First-principles data

tetragonal CaMgW2O8 (I-4); r²SCAN; density: 6.456 g/cc; mean nearest-neighbour distance: 1.894 Å; cell length a: 5.124 Å; lattice constant c: 10.97 Å; average bond length from Ca to its 8 closest atoms: 2.399 Å; average bond length from Mg to its 8 closest atoms: 2.316 Å
barium vanadium sulfide, (110)-cut slab, ~11 Å thick, outermost S replaced by Te; vdW-DF-cx; DOS within ~0.2 eV of E_F: 0.606 states/eV per atom; degree of spin polarisation around E_F: 71.36 %; maximum atom-resolved spin moment: 0.544 Bohr magnetons
chalcopyrite AgGaSe2 (I-42d), Zr substituting for Ag, 1 in 8; DFT-LDA (remark: doubtful: the moment doesn't fit the electron count, so bands are partly filled on this k-mesh); total magnetization of the cell: 1.76 Bohr magnetons; maximum atom-resolved spin moment: 1.030 Bohr magnetons
monoclinic TaWS3Se (Pm), freestanding sheet, number of layers: 3; r²SCAN; DOS within ~0.2 eV of E_F: 0.353 states/eV per atom
orthorhombic NiSnSb(100) (Pmn21), t_film = 10.3 Å; HSE; work function: 4.43 eV
tetragonal Rb5CoTeO2 (P4/mmm), neutral rubidium vacancy (10-fold site), calculated in a cell of 36 atoms; DD-r2SCANH (remark: doubtful: the cell's symmetry or starting geometry may have kept it from a lower structure); theoretical largest spacing between adjacent energy levels near the Fermi level: 0.972 eV; maximum atom-resolved spin moment: 2.252 Bohr magnetons
tetragonal Hf5Pt3 (I4/mcm); GGA-PBEsol; DOS within ~0.4 eV of E_F: 1.056 states/eV per atom
RbKAgP (P21/m); mTASK; theoretical largest spacing between adjacent energy levels near the Fermi level: 2.309 eV; theoretical occupied-unoccupied gap: 2.309 eV
monoclinic Cd2HgSe3 (P21), neutral mercury vacancy, 24-site supercell, all Δμ = 0 relative to the elemental phases; r2SCAN+D3(BJ)-ATM (remark: doubtful: it includes the strain energy of another functional's geometry); defect formation energy: 2.71 eV
triclinic Au13Cu2 (P-1); r2SCAN+SOC (remark: doubtful); DOS within ~0.4 eV of E_F: 0.261 states/eV per atom
monoclinic Ta7NbN6 (C2/m); r²SCAN; volume: 11.8 Å3/atom
orthorhombic BaAgSi (Immm), neutral silicon-on-silver antisite defect, 24-site supercell, all Δμ = 0 relative to the elemental phases; r²SCAN; defect formation energy: -0.47 eV
V3Cr3W2 (R-3m); mBEEF (remark: doubtful: it includes the strain energy of another functional's geometry); heat of formation: 0.05 eV per atom
monoclinic Ag8In3(110) (C2/m), t_film = 3.7 Å; HSE; work function: 4.06 eV
orthorhombic In2Al(010) (Fddd), t_film = 9.7 Å; GGA-PBEsol (remark: doubtful); DOS within ~0.2 eV of E_F: 0.402 states/eV per atom
tetragonal Au2AgIn2Sn (P-4m2), neutral tin-on-silver antisite defect, calculated in a cell of 24 atoms; optB88-vdW (remark: doubtful); DOS within ~0.4 eV of E_F: 0.328 states/eV per atom
K2PbSn2Se4 (C2/m), Ge substituting for Sn, 1 in 12; BLYP+D3 (remark: doubtful: it includes the strain energy of another functional's geometry); substitution energy E_sub: 0.32 eV
NaAsS2 (C2/c), (001) surface, 8.2 Å film; rSCAN; ionisation energy: 5.17 eV
NiCuC4N4, sheet; r²SCAN; maximum atom-resolved spin moment: 0.669 Bohr magnetons
orthorhombic Cu2GeSeTe2 (Imm2); r²SCAN; volume: 25.0 Å3/atom
La3Cu2BiO8 (P4mm), Li substituting for Cu (site 1 of 2), 1 in 4; GGA-PBEsol (remark: doubtful: the average over energy may be far from the value at the Fermi level itself, and can even change the other way); DOS within ~0.4 eV of E_F: 0.244 states/eV per atom
triclinic Mn3Al2Si3 (P-1), antimony dopant on a silicon site (next to 1 Al and 6 Mn), 1/12 substitution; r2SCAN+rVV10 (remark: doubtful); total magnetization of the cell: 10.98 Bohr magnetons
monoclinic HfMoSb4 (Cm); BEEF-vdW; theoretical occupied-unoccupied gap: 0.000 eV
orthorhombic NdPt (Cmcm); HSE; DOS within ~0.2 eV of E_F: 0.598 states/eV per atom; degree of spin polarisation around E_F: 11.75 %; maximum atom-resolved spin moment: 3.052 Bohr magnetons [measured: ordered moment = 2.34 μB (polycrystal, for Nd, 4.2 K, neutron diffraction)]
monoclinic Ge5Si3C6 (Cm), aluminum dopant on a silicon site (site 3 of 3), 1/9 substitution; HSE; DOS within ~0.4 eV of E_F: 0.108 states/eV per atom
orthorhombic Sr2PdNiAs4 (Amm2); SevenNet-l3i5 (machine-learned potential); bulk modulus: 70 GPa
trigonal Ta3Nb4CN6 (P3m1); HSE; elastic stiffness constant C33: 886.6 GPa; elastic stiffness constant C44: 223.5 GPa; Poisson's ratio (Voigt–Reuss–Hill average): 0.211
Ta3O7F (Cmmm), (010) surface, 16.0 Å film; EV93; theoretical band gap E_g: 2.63 eV
CaYPd4Al2 (P-6m2); GGA-PBEsol (remark: without LO-TO splitting); ω_max(Γ): 295 cm⁻¹
tetragonal ScTiAg4 (P4/mmm); GGA-PBEsol (remark: without LO-TO splitting); ω_max(Γ): 233 cm⁻¹
triclinic BaAg2SnTe2SSe (P1); MACE-MPA-0 (machine-learned potential); Debye temperature from elastic wave velocities: 135.8 K
trigonal TiTa3Nb2C3 (P3m1), neutral carbon vacancy (site 3 of 3), 36-site supercell, all Δμ = 0 relative to the elemental phases; r2SCAN+D3(BJ)-ATM; defect formation energy: 2.90 eV